DFT results

Experiment gives unstrained Cu2O (Pn-3m) a highest zone-centre phonon of 79 meV (Γ4- (Γ15-) mode). LDA+U gives Cu2O (Pn-3m) (+1.5% uniaxial strain along [001]) (remark: without LO-TO splitting) a highest Γ-point phonon frequency of 691 1/cm. GFN1-xTB (tight binding) predicts that monoclinic ordered Ga₀.₇₅In₀.₂₅As₀.₇₅Sb₀.₂₅ (Cm, monoclinic) (remark: without LO-TO splitting) has a highest Γ-point phonon frequency of 243 1/cm. PET-OMat-S (machine-learned potential) gives tetragonal Ge1 Si5 (I4̄m2, tetragonal) (remark: without LO-TO splitting) a highest Γ-point phonon frequency of 491 1/cm. optB88-vdW gives trigonal ordered Hg₀.₅Zn₀.₅S (P3m1, trigonal) (remark: without LO-TO splitting) a highest Γ-point phonon frequency of 335 1/cm. r2SCAN predicts that trigonal Al1 Ga2 In3 P6 (P31m, trigonal) (remark: without LO-TO splitting) has a highest Γ-point phonon frequency of 414 1/cm. When CeO2 (fluorite, Fm-3m) is measured, the highest zone-centre phonon is 465 cm⁻¹. LDA predicts that CeO2 (P42/mnm) (remark: without LO-TO splitting) has a highest Γ-point phonon frequency of 654 1/cm. PBE+D3(BJ) predicts that cubic Au1 Li3 (Fm3̄m, cubic) (remark: without LO-TO splitting) has a highest Γ-point phonon frequency of 402 1/cm. PBEsol gives tetragonal Au1 Te2 Tl1 (I4̄m2, tetragonal) (remark: without LO-TO splitting) a highest Γ-point phonon frequency of 139 1/cm. PET-OMAD-S (machine-learned potential) predicts that orthorhombic ordered Zr₀.₂₅Ti₀.₇₅Si (Pmmm, orthorhombic) (remark: without LO-TO splitting) has a highest Γ-point phonon frequency of 374 1/cm. PET-OMat-S (machine-learned potential) predicts that Hg5SSe3Te (Imm2) (remark: without LO-TO splitting) has a highest Γ-point phonon frequency of 207 1/cm. SevenNet-0 (machine-learned potential) predicts that TaAl (P4/mmm) (remark: without LO-TO splitting) has a highest Γ-point phonon frequency of 331 1/cm. MACE-MPA-0 (machine-learned potential) gives hexagonal Al6 Ba1 Eu1 Ru4 (P6/mmm, hexagonal) (remark: doubtful: it relaxed to a cell whose proportions differ from the given one's by over 8%; without LO-TO splitting) a highest Γ-point phonon frequency of 326 1/cm. PBE gives a two-dimensional crystal of Bi1 Br1 S1 (+0.75% in-plane biaxial strain) (remark: without LO-TO splitting) a highest Γ-point phonon frequency of 234 1/cm. PET-MAD-S 1.6 (machine-learned potential) predicts that PtGa4 (Ccce) (remark: doubtful: it relaxed to a cell whose proportions differ from the given one's by over 8%; without LO-TO splitting) has a highest Γ-point phonon frequency of 242 1/cm. PBEsol gives fluorite-type CoSi₂ (Fm3̄m, cubic) (+1% (001) biaxial strain) (remark: without LO-TO splitting) a highest Γ-point phonon frequency of 351 1/cm. PBE+D3(BJ) gives rhombohedral Cl2 Zn1 (R3̄m, rhombohedral) (P = 1 GPa) (remark: without LO-TO splitting) a highest Γ-point phonon frequency of 262 1/cm. PET-OMat-S (machine-learned potential) predicts that tetragonal Al1 Cu3 (P4/mmm, tetragonal) (under uniaxial strain of -1.5% in the [001] direction) (remark: without LO-TO splitting) has a highest Γ-point phonon frequency of 284 1/cm. SevenNet-l3i5 (machine-learned potential) gives tetragonal ordered EuS₀.₅Te₀.₅ (P4/mmm, tetragonal) (remark: without LO-TO splitting) a highest Γ-point phonon frequency of 122 1/cm. revPBE gives rock-salt LaP (remark: without LO-TO splitting) a highest Γ-point phonon frequency of 162 1/cm. PBEsol predicts that rhombohedral O3 Sn1 Zr1 (R3m, rhombohedral) (-0.5% (0001) biaxial strain) (remark: without LO-TO splitting) has a highest Γ-point phonon frequency of 594 1/cm. PBEsol predicts that ThSbTe (P4/nmm) (remark: without LO-TO splitting) has a highest Γ-point phonon frequency of 155 1/cm. PBE predicts that orthorhombic ordered Sn₀.₅Ge₀.₂₅Si₀.₂₅O₂ (Cmmm, orthorhombic) (remark: without LO-TO splitting) has a highest Γ-point phonon frequency of 774 1/cm. PET-OMat-S (machine-learned potential) gives NiCuZn2 (Pmmm) (+2.4% biaxial strain in the (010) plane, other dimensions held) (remark: without LO-TO splitting) a highest Γ-point phonon frequency of 209 1/cm. PBE gives KLaSn2O6 (Pmm2) (remark: without LO-TO splitting) a highest Γ-point phonon frequency of 699 1/cm. MACE-MPA-0 (machine-learned potential) gives a two-dimensional crystal of Se2 Sn1 (remark: without LO-TO splitting) a highest Γ-point phonon frequency of 220 1/cm. When Cu1 Ga1 O2 (rhombohedral delafossite, R-3m) is measured, the highest zone-centre phonon is 729 cm⁻¹ (Raman spectroscopy). SevenNet-0 (machine-learned potential) predicts that trigonal Cu1 Ga1 O2 (P3m1, trigonal) (remark: without LO-TO splitting) has a highest Γ-point phonon frequency of 564 1/cm. PBE+D3(BJ) predicts that trigonal ordered AlTe₀.₅Se₀.₂₅S₀.₂₅ (P3m1, trigonal) (lattice parameters set to Ga₄Te₂SeS values) (remark: without LO-TO splitting) has a highest Γ-point phonon frequency of 457 1/cm. GFN1-xTB (tight binding) predicts that hexagonal Nb1 S8 W3 (P6̄m2, hexagonal) (remark: without LO-TO splitting) has a highest Γ-point phonon frequency of 446 1/cm. r2SCAN+rVV10 predicts that rhombohedral Mo1 S1 Te1 (R3m, rhombohedral) (remark: without LO-TO splitting) has a highest Γ-point phonon frequency of 415 1/cm. Experimentally, S2 W1 (P63/mmc) at ambient pressure has a highest zone-centre phonon of 438.3 cm⁻¹ (powder, 300 K, infrared reflectance). PBE+D3(BJ) gives hexagonal S2 W1 (P6₃/mmc, hexagonal) (P = 3 GPa) (remark: without LO-TO splitting) a highest Γ-point phonon frequency of 447 1/cm. AM05 predicts that CsCl-type MgTl (+1.5% (001) biaxial strain) (remark: without LO-TO splitting) has a highest Γ-point phonon frequency of 151 1/cm. GFN1-xTB (tight binding) predicts that rhombohedral ordered AlP₀.₂₅As₀.₅Sb₀.₂₅ (R3m, rhombohedral) (under uniaxial strain of +1% in the [0001] direction) (remark: without LO-TO splitting) has a highest Γ-point phonon frequency of 406 1/cm.